Simulation summary

BrK, ultrathin sheet by PBEsol → electron affinity 1.5 eV
As2S3, ultrathin sheet, uniaxially strained in-plane by +2%, normal to a shortest lattice vector by PET-MAD-S 1.6 (machine-learned potential) (remark: doubtful: it relaxed to a cell whose proportions differ from the given one's by over 8%; without LO-TO splitting) → highest-frequency Γ mode without LO–TO splitting 390 cm-1
cubic HfN [F-43m, #216] by MS2 → ΔH_f -1.5 eV/atom [experiment: HfN (B1, Fm-3m): formation enthalpy -88.2 kcal/mol (298 K)]
monoclinic N6TaW5 [Pm, #6], biaxially strained by +0.8% in the (001) plane by r2SCAN → cell parameter a 5.816 angstrom, cell length b 2.894 angstrom, lattice parameter c 7.567 angstrom, ρ_calc 15.70 g/cm³, ⟨d_NN⟩ 2.180 angstrom, shortest bond length from W to its first coordination sphere 2.157 angstrom
Se [Pmc21], at 4.5 GPa by LDA (remark: doubtful) → cell volume per atom 21 A^3/atom [experiment: Se (P21/c) at ambient pressure: volume 30.13 Å³/atom (diffraction)]
ScAlB2N4 [R3m] by PET-OMAD-S (machine-learned potential) (remark: without LO-TO splitting) → highest-frequency Γ mode without LO–TO splitting 1111 cm-1
MoTe8W3, ultrathin sheet by PBEsol → valence band maximum below the vacuum level 4.8 eV
trigonal N3Nb2Zr [P-3m1, #164] by PET-OMAD-S (machine-learned potential) → cell volume per atom 11 A^3/atom